ScGaAl2O6 (R3)
functional: GGA-PBE
electron band mass: 0.47 m_0

bismuth antimonide (BiSb) (P2_1/m), (010) surface plane, 11.2 Å film
functional: r²SCAN
valence band maximum below the vacuum level: 4.61 eV

ε-tantalum nitride (P-62m), (10-10) surface plane, 7.4 Å film
functional: r²SCAN+SOC
specific surface energy: 2.95 J m⁻²

aluminum tantalate (AlTaO4) (C2/c)
functional: MACE-MPA-0 (machine-learned potential)
remark: doubtful
enthalpy of formation: -3.04 eV/atom

body-centered cubic niobium, (111) surface plane, 3.8 Å film
functional: PET-MAD-S 1.6 (machine-learned potential)
specific surface energy: 2.53 J m⁻²
measured: Nb (Im-3m): mean surface energy 2.1 J/m² (high temperature, near melting point)

VWSi4 (Cmmm), (010) surface plane, 7.8 Å film
functional: r²SCAN
workfunction: 4.41 eV

HgTe (F-43m), (110) surface, 9.4 Å film
functional: GGA-PBE
electron affinity: 4.33 eV
measured: HgTe (F-43m): electron affinity 5.5 eV

ordered In0.4Ga0.2Al0.4Sb (Cm)
functional: HSE06@PBE
calculated Eg: 0.71 eV

ordered MgSn0.5Ge0.5O3 (R3), neutral Sn_Ge center, 40-atom cell, from the pure elements
functional: GGA-PBE
ΔEf: 0.35 eV

silica (SiO2) (I4_1/amd), (100) surface plane, 7.0 Å film
functional: GGA-PBE
valence band maximum below the vacuum level: 7.11 eV
measured: SiO2 (amorphous): ionisation energy 9.4 eV

Na2MgC2O6 (R-3)
functional: r²SCANh
calculated max. energy gap near EF: 6.241 eV
calculated electronic gap between occupied and empty levels: 6.241 eV

wurtzite cadmium selenide (P6_3mc), (11-20) surface plane, 6.4 Å film
functional: GGA-PBEsol
electron affinity: 4.09 eV
measured: CdSe (hexagonal, P63mc): electron affinity 4.95 eV

RuFeBr6 (R3), freestanding sheet, 2 layers
functional: rev-vdW-DF2
mean nearest-neighbour distance: 2.500 angstrom
distance between the outermost atomic planes: 8.798 angstrom
mean layer spacing: 5.914 angstrom

TaSi (Cmmm)
functional: GGA-PBE
length of lattice vector a: 3.567 angstrom
lattice constant b: 4.694 angstrom
unit-cell parameter c: 3.782 angstrom
density ρ: 10.96 g/cm3
mean nearest-neighbour distance: 2.599 angstrom
mean nearest-neighbour (NN) distance of tantalum for a coordination number of 12: 2.854 angstrom

A-type lanthana
functional: GGA-PBE
average volume per atom: 16.6 Å³/atom
measured: La2O3 (Ia-3): volume 18.62 Å³/atom (diffraction)

PdPt2Ni (Pmmm), (110) surface plane, 8.9 Å film
functional: GGA-PBEsol
remark: doubtful: it includes the strain energy of another functional's geometry
specific surface energy: 1.89 J m⁻²

W2MoN3 (P-6m2), Sb_W center, 1 in 8
functional: r²SCAN
mean dopant-site bond length (CN = 6): 2.599 angstrom
lattice volume change on a per-atom basis: 8.779 %

Si2CGe (P3m1), neutral V_Si center (next to 4 Ge), 32-atom cell, from the pure elements
functional: r²SCAN+D3(BJ)-ATM
remark: doubtful
ΔEf: -0.89 eV

W3Ag (Cmmm), (010) surface, 4.4 Å film
functional: GGA-PBEsol
N(E) within ~0.2 eV of EF: 1.041 states/eV per atom

2H-tungsten diselenide (P6_3/mmc), As_Se center, under -0.5% of biaxial strain in the (0001) plane, 1 in 16
functional: HSE
remark: doubtful
total spin magnetic moment of the cell: 0.500 μB
largest local spin magnetic moment μ_spin: 0.075 μB

ordered AcOBr0.5Cl0.5 (P4mm), Se_Cl center, 1 in 4
functional: MACE-MPA-0 (machine-learned potential)
substitutional energy: 2.02 eV

NiAs-type CrTe (P63/mmc), (11-20) surface, 6.1 Å film
functional: HSE
largest local spin magnetic moment μ_spin: 4.027 μB

Na2AlInSi4O12 (C2), Li substituting for Na (site 2 of 2), 1 in 4
functional: HSE06@PBE
calculated max. energy gap near EF: 6.043 eV
calculated electronic gap between occupied and empty levels: 6.043 eV

Al (Fm-3m), (110) surface, 5.6 Å film
functional: PET-MAD-S 1.6 (machine-learned potential)
specific surface energy: 1.02 J m⁻²
measured: Al (fcc, Fm-3m): mean surface energy 1.1 J/m²

chalcopyrite copper aluminum disulfide, (110) surface plane, 3.8 Å film
functional: PBE+D3
remark: doubtful: it includes the strain energy of another functional's geometry
specific surface energy: 0.65 J m⁻²

WC-type niobium nitride, (11-20) surface plane, 8.8 Å film
functional: GGA-PBEsol
mean nearest-neighbour distance: 2.143 angstrom
film thickness (nucleus to nucleus): 7.155 angstrom
minimum atomic pair distance r_min: 2.046 angstrom

InGa2Al3P6 (Cm)
functional: GGA-PBEsol
remark: doubtful: it includes the strain energy of another functional's geometry
energy relative to the composition-weighted average of GaAlP2 and InAlP2 in their R3m forms: -1.963 meV per atom

ordered Hf0.25Zr0.75O2 (Pmm2), Bi_Zr center (site 1 of 2), 1 in 6
functional: HSE
calculated max. energy gap near EF: 3.655 eV
calculated electronic gap between occupied and empty levels: 0.890 eV
total spin magnetic moment of the cell: 0.988 μB
largest local spin magnetic moment μ_spin: 0.153 μB

TiMo (Cmmm)
functional: GGA-PBE
average volume per atom: 15.9 Å³/atom

Ta2NbCN2 (Amm2)
functional: PET-MAD-S 1.6 (machine-learned potential)
VRH shear modulus G: 162.4 GPa
modulus of elasticity (Hill average): 406.3 GPa

ordered AlP0.6Sb0.4 (Cm)
functional: r²SCAN
enthalpy of formation: -0.49 eV/atom

Th2Ag (I4/mcm), (101) surface plane, 11.3 Å film
functional: r²SCAN
N(E) within ~0.2 eV of EF: 1.273 states/eV per atom